Computed values

With optPBE-vdW, we obtain for the gallium aluminum antimonide Ga2Al3Sb5 (space group Cm, monoclinic) a volume of 30.5 Å³/atom.
Calculations on ZrFeRhGa (space group F-43m) (-0.75% biaxial strain in the (001) plane) with BLYP yield a volume of 15.4 Å³/atom.
Calculations on the lanthanum tin telluride La2SnTe (space group R-3m, rhombohedral) with DFT-r2SCAN yield a volume of 35.6 Å³/atom.
With DFT-r2SCAN, we obtain for LiIn2SbTe2 (space group I-4m2) a volume of 33.9 Å³/atom.
Calculations on the Sr-Mg-Au-Zn compound SrMgAu2Zn2 (space group P-3m1, trigonal) with DFT-HSE06 yield a volume of 21.6 Å³/atom.
With EAM (force field), we obtain for TaCu3 (space group P4/mmm) (remark: doubtful: it relaxed to a cell whose proportions differ from the given one's by over 8%) a volume of 13.1 Å³/atom.
With optB86b-vdW, we obtain for the calcium gold platinum germanide CaAuPtGe2 (space group I-4m2, tetragonal) a volume of 19.8 Å³/atom.
With DFT (LDA), we obtain for the Sc-Co-Ga compound Sc2Co3Ga (space group R-3m, rhombohedral) (+0.5% uniaxial strain along [1-100]) a volume of 13.2 Å³/atom.
With PET-OMat-S (machine-learned potential), we obtain for MgZnS2 (space group Pna21) (+0.5% biaxial strain in the (001) plane) a volume of 21.8 Å³/atom.
Calculations on Au3Sb (space group I4/mmm) with PET-OMat-S (machine-learned potential) yield a volume of 19.9 Å³/atom.
Calculations on Al2Te2S (space group P1, triclinic) with DFT-r2SCAN yield a volume of 28.6 Å³/atom.
With LAK, we obtain for RbLi2SeCl (space group I4mm, tetragonal) a volume of 23.9 Å³/atom.
With PET-OMat-S (machine-learned potential), we obtain for Hg2SSe (space group I-42d) a volume of 28.8 Å³/atom.
With DFT-PBEsol, we obtain for the silver sodium yttrium chloride AgNa2YCl6 (space group R3, rhombohedral) a volume of 25.0 Å³/atom.
Calculations on the titanium phosphide Ti3P (space group Pm-3n, cubic) with DFT-HSE06 yield a volume of 14.6 Å³/atom.
With HISS, we obtain for the zirconium mercury nitride Zr2HgN (space group Cmcm, orthorhombic) a volume of 16.6 Å³/atom.
With HSE06+D3(BJ), we obtain for TiPtS2Se2 (space group P-3m1, trigonal) (at 6 GPa) a volume of 17.2 Å³/atom.
With OFR2, we obtain for Ga6NP4As (space group P3m1, trigonal) a volume of 18.9 Å³/atom.
Calculations on 10H-SiC (space group P3m1, trigonal) (at 4 GPa) with DFT-PBEsol yield a volume of 10.2 Å³/atom. Experiment gives SiC (P3m1) at ambient pressure a volume of 10.34 Å³/atom (diffraction).
With DFT-r2SCAN, we obtain for the copper cadmium zinc selenide CuCdZn5Se7 (space group R3m, rhombohedral) a volume of 23.1 Å³/atom.
With PET-OMAD-S (machine-learned potential), we obtain for the Ca-Mg-Cu compound Ca2Mg3Cu (space group R-3m, rhombohedral) a volume of 24.4 Å³/atom.
With HSEsol, we obtain for the calcium zinc germanide CaZnGe (space group P6_3/mmc, hexagonal) a volume of 21.2 Å³/atom.
With DFT-PBEsol, we obtain for the strontium iridium bismuth oxide Sr2IrBiO6 (space group P-1, triclinic) (remark: not the ground state) a volume of 14.1 Å³/atom.
Calculations on In2GaAlAs4 (space group Cm) with DFT (LDA) yield a volume of 25.1 Å³/atom.
Calculations on In4P2AsSb (space group P3m1, trigonal) with DFT-r2SCAN yield a volume of 28.7 Å³/atom.
Calculations on InAlSb2 (space group Pmm2) with PET-MAD-S 1.6 (machine-learned potential) yield a volume of 32.1 Å³/atom.
Calculations on Sn5GeSi3C (space group Cm, monoclinic) (at 1 GPa) with SG4 yield a volume of 24.0 Å³/atom.
With DFT-r2SCAN, we obtain for CaSO4 (space group Pmn21) a volume of 12.8 Å³/atom. In the lab, CaSO4 (Cmcm) shows a volume of 12.76 Å³/atom (diffraction).
With BLYP, we obtain for the rubidium lead zinc fluoride Rb2PbZnF6 (space group Fm-3m, cubic) (at 2.5 GPa) a volume of 18.0 Å³/atom.
Calculations on chalcopyrite CdSnAs2 with SOGGA yield a volume of 27.7 Å³/atom.
With PET-MAD-S 1.6 (machine-learned potential), we obtain for the Ti-Ga compound TiGa (space group Cmcm, orthorhombic) a volume of 16.1 Å³/atom.
With PET-OMAD-S (machine-learned potential), we obtain for BeMg3Te4 (space group Cm) a volume of 30.2 Å³/atom.